hexagonal Fe2P: theory against experiment

Lattice constant a. Calculations give 5.762 Å with rev-vdW-DF2, 5.564 Å with LDA, 5.78 Å with r2SCAN, 5.75 Å with MS2, 5.715 Å with PBEsol, 6.064 Å with r²SCANh, 5.641 Å with AM05, 5.891 Å with BLYP, 5.801 Å with PBE, 5.761 Å with optB86b-vdW, 5.762 Å with OFR2, 5.675 Å with vdW-DF-cx, 5.835 Å with revPBE and 5.759 Å with r²SCAN+D3. Experiment gives 5.852 Å.

Net moment. Calculations give 0.99 μB/atom with revTPSS, 1.047 μB/atom with r2SCAN, 0.993 μB/atom with vdW-DF2, 0.924 μB/atom with PBEsol, 0.447 μB/atom with LDA, 0.953 μB/atom with revPBE+D3, 0.967 μB/atom with rev-vdW-DF2, 1.04 μB/atom with r²SCAN+D4, 0.988 μB/atom with revPBE, 0.97 μB/atom with rVV10, 0.993 μB/atom with BLYP, 0.983 μB/atom with PBE, 0.973 μB/atom with optB86b-vdW and 0.98 μB/atom with optB88-vdW. In the lab it is 0.98 μB (saturation moment per atom, hexagonal) and 0.9567 μB (saturation moment per atom, hexagonal Fe2P type, magnetisation).